Computed values

Crystal	Symmetry	System	Theory	Remark	Result	measured
Si$_3$SnGe$_2$	Cm	-	r2SCAN	doubtful	electron effective mass m* 0.23 m_0	-
w-aluminum nitride	-	$\mathrm{Se_{N}}$ center, biaxial ε$_∥$ = +0.75% on (0001), doping level 1/18	PBEsol	doubtful	total spin moment per cell 0.333 μB; largest atomic spin magnetic moment 0.008 μB	-
Fe$_2$TeSO$_8$F$_2$	C2	$\mathrm{V_{O}}^{0}$ center (site 3 of 4), 28-site supercell	HSE06	-	calculated maximum bandgap in the neighbourhood of the Fermi energy 2.525 eV; calculated energy gap between occupied and unoccupied states 2.525 eV; total spin moment per cell 0.000 μB; largest atomic spin magnetic moment 4.050 μB	-
PdTa$_2$S$_4$Se$_2$	C2/m	-	LDA	-	average DOS within approximately ±0.2 eV of the Fermi level 0.185 states/eV per atom	-
TiTaC$_2$(11$\bar{2}$0)	R$\bar{3}$m	film thickness 9.4 Å	PBE	-	average DOS within approximately ±0.2 eV of the Fermi level 0.388 states/eV per atom	-
CdI2-type platinum diselenide	-	-	LDA	-	mean atomic volume 19.1 A^3/atom	volume 20.18 Å³/atom (diffraction)
Sb (antimony)	-	(0001) slab, thickness ≈ 7 Å, As substituted for the outermost Sb	LDA	-	electron work function 5.17 eV	-
GeSiO4	Cmmm	-	PBE+D3	-	calculated maximum bandgap in the neighbourhood of the Fermi energy 2.665 eV; calculated energy gap between occupied and unoccupied states 2.665 eV	-
yellow thallium iodide	-	nanosheet, 2 ML	r2SCAN	-	ionization potential (IP) 5.31 eV	TlI (Cmcm): ionisation energy 5.6 eV (photoelectric emission)
LaAuIn	P-62m	Cu substituting for Au (next to 6 In and 3 La), 1 in 9	PBEsol	-	energy of substitution 0.96 eV	-
TlGaSSe	-	nanosheet	HSE06@PBE	-	calculated maximum bandgap in the neighbourhood of the Fermi energy 1.181 eV; calculated energy gap between occupied and unoccupied states 1.181 eV	-
InAl$_2$AsBi$_2$(010)	Cm	film thickness 6.7 Å	PBE	-	specific surface energy 0.39 J/m2	-